{"compound": "NaAgAsCl6", "space_group": "C2", "method": "SevenNet-l3i5 (machine-learned potential)", "volume per atom [A^3/atom]": 27}
{"compound": "AuCuGa", "space_group": "No. 156", "method": "HSE06", "volume per atom [A^3/atom]": 15}
{"compound": "alpha-germanium monosulfide", "system": "+0.8% [001] uniaxial strain", "method": "r²SCAN+rVV10", "volume per atom [A^3/atom]": 21, "experiment": "unstrained GeS (Pnma): volume = 20.54 Å³/atom (diffraction)"}
{"compound": "ScBr2Cl", "space_group": "No. 1", "method": "HSE06+D3(BJ)", "volume per atom [A^3/atom]": 28}